DFT results

At the LDA level, a nanosheet of InSe (indium monoselenide) (space group R3m) (3 layers thick) shows an ionisation energy of 5.59 eV.

According to PBE+D3(BJ), a nanosheet of SnSSe (space group C2/m) (3 layers thick) has an ionisation energy of 6.15 eV.

According to MACE-MPA-0 (machine-learned potential), a neutral vacant P site in Pt₅InP (space group P4/mmm) (28-atom supercell, elemental reference states) has a defect formation enthalpy ΔH_f of 2.83 eV.

At the r²SCAN level, the B1 magnesium telluride(001) surface (film 17.9 angstroms in thickness) shows an electron affinity of 4.05 eV.

According to SCAN, a substitutional Ti dopant in bcc chromium metal (sublattice concentration 1/32) (remark: doubtful) has a density of states N(E) averaged over approximately E_F ± 0.4 eV of 0.625 states/eV per atom.

As measured, BaSn3 (P63/mmc) has a volume of 30.93 Å³/atom (120 K, diffraction). At the PBE+D3(BJ) level, BaSn3 (space group P63/mmc) shows an average volume per atom of 31.8 Å³ per atom.

According to PET-OMat-S (machine-learned potential), Fe₂CoPd (space group P4/mmm) has an elastic tensor component C44 of 90.05 GPa.

According to PBE+D3(BJ), MoReS₄ (space group C2/m) has a formation energy of -0.71 eV atom⁻¹.